Simulation summary

PBEsol gives InAlO3 [R32] (-0.8% biaxial strain in the (11-20) plane) an average electron effective mass of 0.26 m₀.
vdW-DF-C09 gives YSc₂Ga₂N₅ [No. 107] a volume of 11.6 Å^3/atom.
HSE06@PBE predicts that In3GaO6 [R3] (+1% biaxial strain in the (0001) plane) has a calculated electronic band gap of 2.79 eV.
PET-OMAD-S (machine-learned potential) gives Al2CS [R3m] (+1% uniaxial strain along [1-100]) (remark: without LO-TO splitting) a highest phonon wavenumber at q = 0 (without LO–TO splitting) of 726 cm-1.
LDA gives Hf4Mo3C3N4 [I4mm] a calculated electronic band gap of 0.00 eV.
SCAN predicts that W₂TiVO₈ [No. 47] (ε_biax = +3% in the (001) plane, all other strains zero) (remark: doubtful) has a D(E) averaged from about 0.4 eV below to about 0.4 eV above EF of 0.661 states/eV per atom.
PBE gives LiIr [P-6m2] a D(E) averaged from about 0.2 eV below to about 0.2 eV above EF of 0.653 states/eV per atom, a direction-averaged Drude plasma frequency of 6.977 eV, an intraband plasma frequency ωp (E ∥ ab) of 8.538 eV, a Drude plasma energy ħω_p along the c axis of 0.506 eV, a direction-averaged ρλ of 8.015 10⁻¹⁶ Ω m² and a basal-plane ρλ of 5.361 10⁻¹⁶ Ω m².
PBE predicts that Co₃NiB₂ [No. 42] (uniaxial [010] strain of +1.5%) has a D(E) averaged from about 0.2 eV below to about 0.2 eV above EF of 1.179 states/eV per atom, a spin polarization near EF of -51.34 %, a max. atomic spin moment ms of 0.868 μB, an E(ε) − E(0) of 1.449 meV/atom and a uniaxial stress (tension positive) of 4.108 GPa.
LDA predicts that BN [Fmm2] (+1.5% biaxial strain in the (010) plane, other dimensions held) has a calculated Eg^dir of 4.306 eV. As measured, BN (hexagonal (h-BN), P63/mmc) has a smallest direct gap of 6.45 eV (film, doped, 300 K, photocurrent excitation spectroscopy).
LDA gives γ-InSe (uniaxial [112̄0] strain of -1.6%) (remark: doubtful: it includes the strain energy of another functional's geometry) an E(ε) − E(0) of -0.148 meV/atom.
PBE0@PBE gives BaPbHfZrO₆ [No. 47] a calculated Eg^dir of 6.168 eV.
PBEsol predicts that GaAlBi2 [R3m] has a mass per unit volume of 6.698 g/cm3, a mean nearest-neighbour (NN) spacing of 2.744 Å, an a-axis length of 4.486 Å, a unit-cell parameter c of 21.96 Å and an average distance from the Bi site to its 4 nearest neighbors of 2.747 Å.
r2SCAN gives MgSnN₂ [No. 156] (remark: doubtful: it includes the strain energy of another functional's geometry) a formation enthalpy of -0.37 eV/atom.
PET-OMAD-S+D3(BJ) (machine-learned potential) gives Na2Al2SSe3 [P3m1] a wavenumber of the lowest-lying optical phonon at the Brillouin zone centre (negative if imaginary) of -63.51 cm-1.
WC predicts that Sr₂NiCoO₆ [No. 123] has a D(E) averaged from about 0.2 eV below to about 0.2 eV above EF of 0.793 states/eV per atom, a spin polarization near EF of -77.14 % and a max. atomic spin moment ms of 1.860 μB.
r2SCAN gives Cs₂SrV₄O₁₂ [No. 123] (uniaxial [001] strain of +1.5%) a volume of 18.8 Å^3/atom. In the lab, unstrained Cs2SrV4O12 (P4/mmm) shows a volume of 18.40 Å³/atom (diffraction).
PBEsol predicts that MgO (+2.4% (001) biaxial strain) has a volume of 9.7 Å^3/atom. As measured, unstrained MgO (Fm-3m) has a volume of 9.34 Å³/atom (296 K, diffraction).
PW91 gives PtPdSi [No. 216] a volume of 15.8 Å^3/atom.
RPBE predicts that rock-salt InN has an incompressibility of 149 GPa. Experimentally, it has a bulk modulus of 170 GPa.
GLLB-SC gives Mg₆S₄TeSe [No. 146] a hole conductivity effective mass (directional harmonic mean) of 0.899 m₀.
revTPSS gives MnSiCO [No. 8] (+0.75% (001) biaxial strain) a hole conductivity effective mass (directional harmonic mean) of 1.151 m₀ and a max. atomic spin moment ms of 4.169 μB.
r2SCAN+D4 gives NaSbOSe [No. 160] a hole conductivity effective mass (directional harmonic mean) of 1.111 m₀.
r2SCAN predicts that LuNi2B2C [I4/mmm] has a D(E) averaged from about 0.2 eV below to about 0.2 eV above EF of 0.490 states/eV per atom.
WC predicts that AgCuS [No. 62] has a hole conductivity effective mass (directional harmonic mean) of 0.528 m₀.
PET-OMAD-S (machine-learned potential) gives ordered Ga₀.₅Al₀.₅Sb [No. 46] a G_VRH of 27.71 GPa, a VRH Young's modulus of 69.70 GPa, a maximum zone-centre phonon frequency ω_max of the modelled cell of 327.2 cm-1, an energy difference ΔE with respect to the P4̄m2 ordered configuration of -0.494 meV/atom, a VRH Poisson's ratio of 0.258 and an estimated Vickers hardness (empirical correlation) of 4.184 GPa. When Ga0.5Al0.5Sb (alloy, F-43m) is measured, the Knoop hardness is 335 kgf/mm², or 3.29 GPa (polycrystal).
PBE predicts that ordered Zn₀.₅Cd₀.₅Se₀.₇₅Te₀.₂₅ [No. 25] has a G_VRH of 18.98 GPa, a VRH Young's modulus of 50.17 GPa, a VRH Poisson's ratio of 0.322, an aggregate compressional wave velocity VP of 3.681 km/s and a transverse sound velocity vt of the polycrystalline aggregate of 1.887 km/s.
PBE predicts that CdTiN₂ [No. 166] has a calculated Eg^dir of 1.160 eV.
PBEsol gives ordered Ga₀.₇₅Al₀.₂₅P [No. 38] (under 1.5 GPa pressure) a volume of 19.8 Å^3/atom.
PBE+D3 predicts that cubic SrF₂ [No. 225] has a volume of 16.5 Å^3/atom. Experiment gives SrF2 (Fm-3m) a volume of 15.54 Å³/atom (diffraction).
PBEsol gives ZrTiSiGe [Pmm2] (remark: doubtful) an average electron speed at the Fermi level of 3.736 10⁵ m/s.
PBE gives VO₂(B) an a-axis length of 12.00 Å, a length of lattice vector b of 3.714 Å, a unit-cell parameter c of 6.433 Å, a mass per unit volume of 4.019 g/cm3, a mean nearest-neighbour (NN) spacing of 1.811 Å and a conventional-cell β of 107.0 degrees. Experiment gives VO2 (C2/m) a = 12.093, b = 3.702, c = 6.433 Å (on the paper's own axes) and a density of 4.05 g/cm³ (VO2(B)).
r2SCAN gives Mo a C44 of 107.0 GPa. When it is measured, the C44 is 109 GPa (bcc, single crystal, 300 K).